First-principles data

Calculations on AsS (Cmc21, #36) (at 4.5 GPa) with r2SCAN+D3(BJ) yield an a-axis length of 11.27 Å, a cell length b of 4.463 Å, a length of lattice vector c of 8.937 Å, a density of 4.741 g cm⁻³ and a mean distance to the closest neighbouring atom of 2.354 Å. In experiments on AsS (realgar, P21/c) at ambient pressure, the density is 3.56 g/cm³. Calculations on Ni7Si (Fm-3m) with GGA-PBEsol yield an a-axis length of 6.932 Å, a density of 8.751 g cm⁻³ and a mean distance to the closest neighbouring atom of 2.451 Å. Calculations on Co3Al2 (P4/mmm) with GGA-PBEsol yield an a-axis length of 2.800 Å, a length of lattice vector c of 14.18 Å, a density of 6.891 g cm⁻³, a mean distance to the closest neighbouring atom of 2.430 Å, a minimum first-shell coordination distance d_min of Al of 2.437 Å and a longest Al–X distance (X = first-shell neighbor) of 2.448 Å. With r²SCAN, we obtain for Mg3Sc2Co2 (C2/m, #12) (-2.4% uniaxial strain along [001]) an a-axis length of 9.670 Å, a cell length b of 4.069 Å, a length of lattice vector c of 6.546 Å, a density of 3.655 g cm⁻³, a mean distance to the closest neighbouring atom of 2.510 Å and a minimum first-shell coordination distance d_min of Mg of 2.625 Å. With r²SCAN, we obtain for HfZrC2 (P63/mmc, #194) an a-axis length of 3.306 Å, a length of lattice vector c of 10.78 Å, a density of 9.563 g cm⁻³ and a mean distance to the closest neighbouring atom of 2.324 Å. Calculations on LiO4Cl (P42/nmc, #137) with GGA-PBEsol (remark: doubtful) yield an a-axis length of 5.794 Å and an average Li-site bond length (12 nearest neighbors) of 2.858 Å. With r²SCAN, we obtain for SiGe3 (P3m1, #156) an a-axis length of 3.956 Å, a length of lattice vector c of 13.00 Å, a density of 4.636 g cm⁻³, a mean distance to the closest neighbouring atom of 2.420 Å, a minimum first-shell coordination distance d_min of Si of 2.398 Å and a longest Si–X distance (X = first-shell neighbor) of 2.423 Å. With HSE06+D3, we obtain for Sn2PtS3Se3 (P3m1, #156) (-0.5% uniaxial strain along [1-100]) an a-axis length of 3.674 Å, a length of lattice vector c of 17.78 Å, a density of 6.098 g cm⁻³, a mean distance to the closest neighbouring atom of 2.542 Å, a minimum first-shell coordination distance d_min of Se of 2.477 Å and a longest Se–X distance (X = first-shell neighbor) of 2.664 Å. Calculations on Hf3B4 (Immm, #71) (at 15 GPa) with r²SCAN yield an a-axis length of 3.121 Å, a cell length b of 3.422 Å, a length of lattice vector c of 14.31 Å, a density of 12.58 g cm⁻³, a mean distance to the closest neighbouring atom of 2.086 Å and a minimum first-shell coordination distance d_min of Hf of 2.434 Å. With HSE06+D3, we obtain for CS2 (R-3c, #167) (at 1 GPa) an a-axis length of 11.83 Å, a length of lattice vector c of 15.07 Å, a density of 1.661 g cm⁻³, a mean distance to the closest neighbouring atom of 1.540 Å and an average first-shell bond length around the S site of 1.540 Å. As measured, CS2 (Cmce) at ambient pressure has a density of 1.554 g/cm³. With HSE06, we obtain for γ-MgH2 (Pbcn) (-1.6% uniaxial strain along [010]) an a-axis length of 4.499 Å, a cell length b of 5.310 Å, a length of lattice vector c of 4.895 Å, a density of 1.495 g cm⁻³, a mean distance to the closest neighbouring atom of 1.896 Å and a minimum first-shell coordination distance d_min of H of 1.896 Å. Experimentally, MgH2 (Pbcn) has a = 4.521, b = 5.438, c = 4.934 Å (295 K, powder diffraction, on the paper's own axes). Experimentally, unstrained MgH2 (tetragonal, P42/mnm) has a density of 1.45 g/cm³ (298 K). Calculations on Ti2Ta2Se7Te (Pm, #6) (-2% biaxial strain in the (001) plane) with r2SCAN+D3(BJ) yield an a-axis length of 6.005 Å, a cell length b of 3.457 Å, a length of lattice vector c of 12.72 Å, a density of 7.159 g cm⁻³, a mean distance to the closest neighbouring atom of 2.566 Å and a minimum first-shell coordination distance d_min of Ta of 2.579 Å. Calculations on TaPt6Sn (P4/mmm, #123) (-3% biaxial strain in the (001) plane) with r²SCAN yield an a-axis length of 3.873 Å, a length of lattice vector c of 8.328 Å, a density of 19.54 g cm⁻³, a mean distance to the closest neighbouring atom of 2.738 Å, a minimum first-shell coordination distance d_min of Sn of 2.738 Å and a longest Sn–X distance (X = first-shell neighbor) of 2.925 Å. With GGA-PBEsol, we obtain for BaFePtP2 (F222, #22) (-1.5% uniaxial strain along [110]) an a-axis length of 5.566 Å, a cell length b of 5.479 Å, a length of lattice vector c of 12.37 Å, a density of 7.929 g cm⁻³, a mean distance to the closest neighbouring atom of 2.513 Å and a minimum first-shell coordination distance d_min of Ba of 3.305 Å. With GGA-PBEsol, we obtain for ZrCoCu4 (F-43m) an a-axis length of 6.733 Å, a density of 8.799 g cm⁻³ and a mean distance to the closest neighbouring atom of 2.507 Å. Calculations on TaRh (Pmma) with r²SCAN yield an a-axis length of 13.70 Å, a cell length b of 2.848 Å, a length of lattice vector c of 4.807 Å, a density of 15.08 g cm⁻³, a mean distance to the closest neighbouring atom of 2.746 Å and a minimum distance from Rh to any other atom of 2.731 Å.